DFT results

Calculations on rhombohedral CuScO2 in R-3m (cell parameters taken from CuInO2) with PBE yield a theoretical Eg of 2.25 eV. As measured, unstrained CuScO2 (3-layer polytype, R-3m) has an optical gap of 3.88 eV (powder, UV-vis absorption spectra).